Calculated properties

r²SCAN gives FeSbS (P21/c) a lattice constant a of 6.018 Å, a lattice constant b of 5.908 Å, a lattice constant c of 5.996 Å, a density of 7.055 g/cm³, a mean distance to the nearest neighbour of 2.308 Å and a β of the conventional cell of 112.2 °. Experiment gives it a = 6.049, b = 5.934, c = 6.051 Å (single crystal, single-crystal X-ray diffraction, on the paper's own axes) and a density of 6.72 g/cm³ (gudmundite).

r²SCAN gives Al5Ni (C2/m, no. 12) a lattice constant a of 4.706 Å, a lattice constant b of 8.297 Å, a lattice constant c of 4.737 Å, a density of 3.693 g/cm³, a mean distance to the nearest neighbour of 2.697 Å and a β of the conventional cell of 109.7 °.

r²SCAN gives BiBaO2I (I4mm, no. 107) a lattice constant a of 4.136 Å, a lattice constant c of 14.47 Å, a density of 6.777 g/cm³ and a mean distance to the nearest neighbour of 2.611 Å.

r²SCAN+D3(BJ) predicts that TaF4 (I4/mmm, no. 139) (-1% biaxial strain in the (001) plane) has a lattice constant a of 4.024 Å, a lattice constant c of 7.872 Å, a density of 6.694 g/cm³, a mean distance to the nearest neighbour of 1.936 Å, a shortest distance from F to its first shell of neighbours of 1.885 Å and a longest distance from F to its first shell of neighbours of 2.012 Å.

GGA-PBEsol predicts that Mn2GeSe4 (I-42m, no. 121) has a lattice constant a of 5.512 Å, a lattice constant c of 10.99 Å, a density of 4.956 g/cm³ and a mean distance to the nearest neighbour of 2.410 Å. Measurements on Mn2GeSe4 (orthorhombic) find a density of 5.062 g/cm³ (X-ray density from lattice parameters).

HSE predicts that Ba2OsBiO6 (R-3) (remark: not the ground state) has a lattice constant a of 6.024 Å, a lattice constant c of 14.57 Å, a density of 8.374 g/cm³, a mean distance to the nearest neighbour of 2.157 Å, a shortest distance from Ba to its first shell of neighbours of 2.755 Å and a longest distance from Ba to its first shell of neighbours of 3.038 Å.

r²SCAN gives LaTeCl (P4/nmm, no. 129) a lattice constant a of 4.558 Å, a lattice constant c of 8.310 Å, a density of 5.810 g/cm³ and a mean distance to the nearest neighbour of 3.124 Å. Experimentally, it has a = 4.517, c = 8.274 Å (X-ray diffraction).

r²SCAN gives YNi (Cmcm) a lattice constant a of 3.850 Å, a lattice constant b of 10.39 Å, a lattice constant c of 4.027 Å, a density of 6.087 g/cm³ and a mean distance to the nearest neighbour of 2.672 Å.

HSE predicts that SnKH (Ama2, no. 40) (-3% biaxial strain in the (001) plane) has a lattice constant a of 4.523 Å and a lattice constant b of 12.75 Å.

r²SCAN predicts that chalcopyrite-type ZnSiP2 has a lattice constant a of 5.373 Å, a lattice constant c of 10.46 Å, a density of 3.420 g/cm³ and a mean distance to the nearest neighbour of 2.280 Å. Measurements on ZnSiP2 (I-42d) find a = 5.401 Å (chalcopyrite, 298 K) and a density of 3.391 g/cm³ (chalcopyrite, X-ray).

GGA-PBEsol gives Ti4Cr (I4/m) a lattice constant a of 7.085 Å, a lattice constant c of 3.068 Å, a density of 5.250 g/cm³, a mean distance to the nearest neighbour of 2.549 Å, a shortest distance from Cr to its first shell of neighbours of 2.549 Å and a longest distance from Cr to its first shell of neighbours of 2.549 Å.

HSE gives CaC2N2Se2 (C2/c, no. 15) (+1.2% uniaxial strain along [010]) a lattice constant a of 10.30 Å, a lattice constant b of 6.624 Å, a lattice constant c of 7.953 Å, a density of 3.061 g/cm³, a mean distance to the nearest neighbour of 1.543 Å and a shortest distance from N to its first shell of neighbours of 1.171 Å.